Q: What does rev-vdW-DF2 give for the (100) surface of Hf2Ta3 (C2/m) (20.7 Å film)?
A: The electronic density of states near the Fermi level (within about 0.2 eV) is 1.316 states/eV per atom.

Q: What does DFT (PBE) give for the (11-20) surface of WC-type NbN (P-6m2) (7.3 Å film)?
A: The electronic density of states near the Fermi level (within about 0.2 eV) is 0.541 states/eV per atom.

Task: estimate the AM05 result for Na on the Pb site (Na$_{\mathrm{Pb}}$) (site 2 of 2) in Pb$_3$Se$_2$Te (C2/m, monoclinic) (1 in 15) (remark: doubtful: it includes the strain energy of another functional's geometry).
Answer: ΔE$_{sub}$ -0.64 eV

Task: estimate the DFT (PBEsol) result for the (010) surface of Co4SiGe3 (Cm) (3.6 Å film).
Answer: computed E$_{gap}$ 0.00 eV

Task: estimate the DFT (PBEsol) result for a neutral K vacancy in KCdSb (P4/nmm) (24-atom cell).
Answer: computed energy of the lowest unoccupied state relative to the highest occupied state 0.000 eV

Q: What does optB86b-vdW give for ordered Hf$_{0.5}$Ti$_{0.5}$Si (P2$_1$/m, monoclinic)?
A: The electronic density of states near the Fermi level (within about 0.2 eV) is 0.281 states/eV per atom.

Task: estimate the DFT (PBEsol) result for Ag on the Zn site (Ag$_{\mathrm{Zn}}$) in ZnGaAlO$_4$ (Imma, orthorhombic) (1 in 4) (remark: doubtful).
Answer: net spin magnetic moment per cell 1 μB and maximum site-projected spin moment 0.396 μB

Task: estimate the DFT-LDA result for the (110) facet of KF (Fm$\bar{3}$m, cubic) (3.8 Å film).
Answer: conduction band minimum below the vacuum level 1.14 eV

Q: What does DFT (PBE) give for a neutral N vacancy (V$_{\mathrm{N}}$) (site 5 of 7) in Hf$_7$ZrCN$_7$ (P1, triclinic) (32-atom cell, from the pure elements) (remark: doubtful: it includes the strain energy of another functional's geometry)?
A: The E$_f$ is 3.55 eV.

Q: What does DFT (PBE) give for Tl on the Si site (Tl$_{\mathrm{Si}}$) (site 2 of 2) in NiSi$_3$P$_4$ (Fmm2, orthorhombic) (under +0.75% of biaxial strain in the (110) plane, 1 in 12) (remark: doubtful: it includes the strain energy of another functional's geometry)?
A: The ΔE$_{sub}$ is 1.89 eV.

Q: What does r2SCAN+D3(BJ)-ATM give for a neutral Ru-on-B antisite defect (Ru$_{\mathrm{B}}$) in ThRu$_3$B$_2$ (P6/mmm, hexagonal) (36-atom cell)?
A: The electronic density of states near the Fermi level (within about 0.4 eV) is 0.584 states/eV per atom.

Task: estimate the GW (G₀W₀@PBE) result for Sn$_2$Ge$_2$Se$_3$Te (Pm, monoclinic).
Answer: computed E$_{gap}$ 0.81 eV

Q: What does DFT-LDA give for TiWC$_2$ (R$\bar{3}$m, rhombohedral)?
A: The lattice parameter along the a axis is 3.024 Å, the cell length c is 14.89 Å, the mass per unit volume is 10.81 g/cm3, the nearest-neighbor distance averaged over all atoms is 2.138 Å and the minimum interatomic distance is 2.134 Å.

Q: What does DFT (PBEsol) give for Mg substituting for Na in Na2Ti2Sb2O (I4/mmm) (10% Mg) (remark: doubtful: the result may have an error that comes from the set-up or the analysis)?
A: The mean distance between the dopant and its 6 nearest neighbours is 2.864 Å.

Q: What does HSE06 hybrid DFT give for the (11$\bar{2}$0) facet of NaSnN (P6$_3$mc, hexagonal) (8.3 Å film)?
A: The conduction band minimum below the vacuum level is 2.66 eV.

Task: estimate the revPBE+D3 result for the (001) facet of cristobalite-type GeO$_2$ (P4$_1$2$_1$2, tetragonal) (9.1 Å film).
Answer: conduction band minimum below the vacuum level 5.97 eV

Task: estimate the r2SCAN meta-GGA result for Se on the Br site (Se$_{\mathrm{Br}}$) (next to 1 Cr and 2 Cu) in CuCrBr$_4$ (P2/m, monoclinic) (1 in 16).
Answer: electronic density of states near the Fermi level (within about 0.4 eV) 0.450 states/eV per atom, spin polarisation in the vicinity of the Fermi level 84.78 %, net spin magnetic moment per cell 11 μB and maximum site-projected spin moment 3.071 μB

Task: estimate the DFT-LDA result for the (100) facet of Ga$_4$AlP$_2$As$_3$ (I$\bar{4}$m2, tetragonal) (5.9 Å film).
Answer: conduction band minimum below the vacuum level 5.13 eV

Task: estimate the DFT-LDA result for the (100) surface of Cd2Zn3Se4Te (Imm2) (6.3 Å film).
Answer: conduction band minimum below the vacuum level 4.17 eV

Task: estimate the DFT (PBEsol) result for ordered Ge$_{0.25}$Si$_{0.75}$O$_2$ (C2, monoclinic).
Answer: lattice parameter along the a axis 7.115 Å, lattice constant b 7.110 Å and cell length c 7.010 Å

Q: What does DFT (PBEsol) give for the (110) facet of Ca$_2$Ti$_2$MnO$_8$ (C2/m, monoclinic) (15.6 Å film)?
A: The nearest-neighbor distance averaged over all atoms is 1.927 Å, the film thickness measured between the outermost atomic centers is 14.32 Å and the minimum interatomic distance is 1.728 Å.

Q: What does vdW-DF-cx give for Ge substituting for N (site 1 of 2) in β-Si3N4 (P63/m) (1 in 16) (remark: doubtful: it includes the strain energy of another functional's geometry)?
A: The ΔE$_{sub}$ is 7.21 eV.

Q: What does r2SCAN meta-GGA give for a neutral Mo vacancy (V$_{\mathrm{Mo}}$) in MoW$_2$N$_3$ (R32, rhombohedral) (24-atom cell, from the pure elements)?
A: The E$_f$ is -2.02 eV.

Task: estimate the PBE+D3(BJ) result for Sr$_3$GaN$_3$ (P6$_3$/m, hexagonal).
Answer: volume per atom 19.0 Å³/atom
When it is measured, the volume is 19.25 Å³/atom (235 K, diffraction).

Q: What does r2SCAN+SOC give for a nanosheet of NbWSe$_4$ (Cm, monoclinic) (1 layer)?
A: The E$_{vac}$ − E$_F$ is 5.46 eV.

Task: estimate the PBE+D3(BJ) result for a nanosheet of LaTe$_3$ (Cmcm, orthorhombic) (2 layers).
Answer: E$_{vac}$ − E$_F$ 4.96 eV
Measurements on LaTe3 (Cmcm) find a work function of 4.7 eV (film, 20 nm, (010) face, Kelvin probe force microscopy immediately after exfoliation).

Q: What does optB88-vdW give for the (001) surface of orthorhombic PtSi (Pnma) (9.0 Å film)?
A: The electronic density of states near the Fermi level (within about 0.2 eV) is 0.458 states/eV per atom.

Q: What does PET-OMat-S (machine-learned potential) give for the (311) facet of antifluorite Na$_2$Te (8.7 Å film)?
A: The surface energy γ is 0.42 J/m².

Task: estimate the PET-OMat-S (machine-learned potential) result for Heusler TiNi$_2$Al.
Answer: heat of formation -0.63 eV atom⁻¹

Task: estimate the RPBE result for a neutral H interstitial in HfSn2GeO8 (Cmm2) (24-atom cell, from the pure elements).
Answer: E$_f$ 0.48 eV

Task: estimate the HSE06@PBE result for the (010) facet of GaAl$_2$P$_3$ (Cc, monoclinic) (5.8 Å film).
Answer: computed E$_{gap}$ 1.10 eV

Task: estimate the MEAM (force field) result for MnFe$_3$ (P4/mmm, tetragonal).
Answer: volume per atom 11.9 Å³/atom